Calculated properties

DFT-PBEsol gives tetragonal ordered OsGe0.25Si0.75 (P4/mmm) an energy of formation of -0.3 eV/atom.
DFT-r2SCAN predicts that monoclinic Tb2Fe17C (C2/m) has an energy of formation of 0.0 eV/atom.
r2SCAN+U predicts that MgWO4 (C2/m) has an energy of formation of -2.6 eV/atom. As measured, MgWO4 (P2/c) has a formation enthalpy of -345.2 kcal/mol (298 K).
DFT-r2SCAN predicts that trigonal Hf7C5Cl4 (P3m1) has an energy of formation of -1.4 eV/atom.
DFT-r2SCAN gives monoclinic Rh6Sn5Bi (P21/m) an energy of formation of -0.4 eV/atom.
DFT-r2SCAN gives HfTiO4 (P21/c) an energy of formation of -3.5 eV/atom. Experimentally, HfTiO4 (orthorhombic alpha-PbO2 type, disordered, Pbcn) has a formation enthalpy of -2034 kJ/mol (powder, 298 K, oxide-melt solution calorimetry with tabulated oxide enthalpies).
DFT-r2SCAN gives tetragonal Mn3FeAs2 (P4mm) an energy of formation of -0.2 eV/atom.
DFT-r2SCAN gives orthorhombic BaGe2O5 (Cmce) an energy of formation of -2.2 eV/atom.
DFT-r2SCAN predicts that tetragonal ZrSiSe (P4/nmm) has an energy of formation of -1.2 eV/atom.
DFT-r2SCAN predicts that monoclinic Mg2Be2Al2Te7 (C2) has an energy of formation of -0.7 eV/atom.
DFT-r2SCAN gives triclinic HfGeBr4Cl2 (P1) an energy of formation of -1.4 eV/atom.
HSE06+D3 predicts that zinc-blende SnC has an energy of formation of 0.7 eV/atom.
DFT-r2SCAN gives tetragonal ordered PtHg0.2Zn0.8 (P4/mmm) an energy of formation of -0.5 eV/atom.
DFT-r2SCAN gives hexagonal Hf2B2C (P63/mmc) an energy of formation of -1.0 eV/atom.
r2SCAN+U predicts that rhombohedral MgAl2GeO6 (R3) has an energy of formation of -2.9 eV/atom.
DFT-r2SCAN gives monoclinic Ag3In8Ga (C2) an energy of formation of 0.0 eV/atom.